DFT results

With GGA-PBEsol, we obtain for In2AsSb (Pmm2) an electronic DOS in a window of about ±0.2 eV centered on the Fermi energy of 0.397 states/eV per atom. Calculations on TaCu (R-3m, rhombohedral) (under biaxial strain of +0.75% in the (0001) plane) with GGA-PBEsol yield an average volume per atom of 15.2 Å3/atom. Experiment gives ZnS (F-43m) a highest zone-centre phonon of 277 cm⁻¹ (Raman scattering at room temperature). With GGA-PBE, we obtain for zinc-blende ZnS (F-43m, cubic) (remark: without LO-TO splitting) a highest-frequency Γ mode without LO–TO splitting of 264 cm⁻¹. Calculations on CsNaF2 (R-3m, rhombohedral) with GGA-PBE yield an average volume per atom of 20.1 Å3/atom. With GGA-PBEsol, we obtain for YAl3O6 (R3, rhombohedral) (+0.8% [0001] uniaxial strain) an elastic strain energy of 0.454 meV atom⁻¹ and a uniaxial normal stress (compression negative) of 2.196 GPa. Calculations on Hf2Zr3O10 (R-3m) with GGA-PBE yield a computed band gap Eg of 3.38 eV. With Vashishta (force field), we obtain for 10H-SiC (P3m1, trigonal) (+1% [0001] uniaxial strain) an elastic strain energy of 1.174 meV atom⁻¹ and a uniaxial normal stress (compression negative) of 3.673 GPa. With GGA-PBEsol, we obtain for InWO3 (Pm-3m, cubic) (-0.75% [001] uniaxial strain) a lowest zone-center optical phonon frequency (negative if imaginary) of 97.74 cm⁻¹. Calculations on Sc2FeAlO6 (C2/m, monoclinic) with GGA-PBE (remark: doubtful) yield a total magnetic moment per atom of 0.23 Bohr magnetons per atom. Calculations on SnZnTe2 (R-3m, rhombohedral) with GGA-PBEsol yield an elastic tensor component C13 of 42.81 GPa, an elastic tensor component C33 of 76.43 GPa and an elastic tensor component C44 of 30.14 GPa. With GLLB-SC, we obtain for Ga5AlP6 (Cm, monoclinic) (under biaxial strain of -2% in the (001) plane) a harmonic mean of the directional hole effective masses of 0.277 m₀. With PET-OMat-S (machine-learned potential), we obtain for LaAl2 (Fd-3m, cubic) (in the unit cell of ScAl2) a lowest zone-center optical phonon frequency (negative if imaginary) of 120.5 cm⁻¹.